PET-OMat-S (machine-learned potential) run on MnGa2Al6 (No. 190) (remark: doubtful: it relaxed to a cell whose proportions differ from the given one's by over 8%) finished: transverse sound velocity vt of the polycrystalline aggregate = 2.179 km/s, elastic Debye temperature θD = 291.9 K
DFT-PBEsol run on zinc telluride (No. 194), at 4 GPa finished: volume per atom = 25.8 Å3/atom [measured: ZnTe (F-43m) at ambient pressure: volume 28.22 Å³/atom (diffraction)]
DFT-HSE06 run on MnFe2Co (I4/mmm) (remark: doubtful: it relaxed to a cell whose proportions differ from the given one's by over 8%) finished: mean density of states in a window of roughly ±0.2 eV centred on EF = 0.367 states/eV per atom, near-EF spin polarization = -35.18 %, largest on-site spin moment = 3.953 Bohr magnetons
DFT-r2SCAN run on Ir5CuAl4 (No. 123) finished: volume per atom = 13.3 Å3/atom
DFT-r2SCAN run on YPdAl5 (No. 123), +1% uniaxial strain along [100], other dimensions held finished: mean distance to the closest neighbouring atom = 2.682 Å, d_min(Y–first shell) = 2.979 Å, maximum distance from Y to its first-shell neighbors = 3.059 Å
rMGGAC run on NaGeBiTe3 (No. 156) finished: CBM effective mass = 0.27 mₑ
DFT (LDA) run on MnPtNiGa (F-43m), at 4 GPa finished: mean density of states in a window of roughly ±0.2 eV centred on EF = 0.628 states/eV per atom, mean Fermi velocity ⟨vF⟩ = 4.503 10⁵ m/s, near-EF spin polarization = -28.00 %, largest on-site spin moment = 3.268 Bohr magnetons
OFR2 run on ZrV2S4 (No. 8) finished: mean density of states in a window of roughly ±0.2 eV centred on EF = 0.350 states/eV per atom, largest on-site spin moment = 2.157 Bohr magnetons
PBE0-1/3 run on Rn (No. 225) finished: calculated smallest direct gap = 7.354 eV
DFT-PBEsol run on Ga3Al5PAs7 (No. 6) finished: CBM effective mass = 0.13 mₑ
r2SCAN+D3(BJ)-ATM run on cesium tin(IV) iodide (No. 225) finished: ΔEf = -1.32 eV/atom
SevenNet-l3i5 (machine-learned potential) run on Fe5PtNi6 (No. 71) finished: ΔEf = -0.11 eV/atom
DFT-r2SCAN run on Ru3Ir2Ni2 (No. 166), +2% biaxial strain in the (10-10) plane (remark: doubtful) finished: energy difference ΔE with respect to the unstrained lattice = 18.88 meV atom⁻¹
PBEsol+DMFT run on CoPdAs (Pnma) finished: maximum long-time d-shell magnetic moment in the paramagnetic phase = 0.089 Bohr magnetons, max. d-shell μ_inst = 1.384 Bohr magnetons, quasiparticle mass enhancement = 1.310
SG4 run on Ga6N3PAs2 (P3m1) (remark: doubtful: it includes the strain energy of another functional's geometry) finished: ΔEf = -0.11 eV/atom
DFT-PBEsol run on DyRu2Si2 (No. 139) finished: volume per atom = 16.3 Å3/atom [measured: volume 16.04 Å³/atom (diffraction)]
DFT-PBEsol run on Fe6PtPd (Fm-3m) finished: mean density of states in a window of roughly ±0.2 eV centred on EF = 1.046 states/eV per atom, near-EF spin polarization = -64.11 %, largest on-site spin moment = 2.682 Bohr magnetons
MACE-MPA-0 (machine-learned potential) run on Cs2RbIrO6 (No. 225) finished: volume per atom = 20.6 Å3/atom
DFT-HSE06 run on cubic iron(III) fluoride (No. 221), spins 90° spiral (remark: doubtful) finished: calculated band gap Eg = 3.75 eV
DFT-HSE06 run on ScIrCo2 (No. 123), on the lattice of ScIrRh2 finished: mean density of states in a window of roughly ±0.2 eV centred on EF = 0.387 states/eV per atom, near-EF spin polarization = -52.87 %, largest on-site spin moment = 1.986 Bohr magnetons
r2SCAN+rVV10 run on RuFeP4 (P2/m), +2% biaxial strain in the (001) plane, other dimensions held finished: energy difference ΔE with respect to the unstrained lattice = 16.14 meV atom⁻¹, average in-plane stress (σxx + σyy)/2 (tensile > 0) = 9.225 GPa
DFT-HSE06 run on trirutile MgBi2O6, +1.5% uniaxial strain along [110] finished: calculated smallest direct gap = 1.012 eV [measured: unstrained MgBi2O6 (trirutile, P42/mnm): band gap 1.66 eV (powder, UV-Vis diffuse reflectance)]
DFT (LDA) run on nickel digermanide (No. 225) (remark: without LO-TO splitting) finished: highest-frequency Γ mode without LO–TO splitting = 206 1/cm
r2SCAN+rVV10 run on MgCoNi3O8 (No. 166) finished: volume per atom = 9.9 Å3/atom
CAM-B3LYP run on C6BrCl2N3O6 (C2), at 1.5 GPa finished: calculated band gap Eg = 6.85 eV
LDA+U run on YbPd3B (No. 221) finished: calculated band gap Eg = 0.00 eV
DFT-r2SCAN run on Au3I2ClBr6 (No. 12) finished: ⟨dNN⟩ (Au site, 6-fold coordination) = 2.933 Å
DFT (LDA) run on GeBiTe3 (No. 148) (remark: doubtful: it includes the strain energy of another functional's geometry) finished: ΔEf = -0.11 eV/atom
DFT-PBEsol run on HfTiNbSn (No. 99) finished: ΔEf = -0.30 eV/atom
DFT-r2SCAN run on Co4Al3Si (No. 123), at 2.5 GPa finished: mean density of states in a window of roughly ±0.2 eV centred on EF = 0.301 states/eV per atom, near-EF spin polarization = 57.22 %, largest on-site spin moment = 0.717 Bohr magnetons, local orbital moment on the most magnetic species = 0.007 Bohr magnetons
DFT-HSE06 run on RbFeI3 (No. 194), spins up-down-up-down finished: largest on-site spin moment = 3.553 Bohr magnetons
DFT-HSE06 run on RhAg3Cu4 (No. 10) finished: calculated band gap Eg = 0.00 eV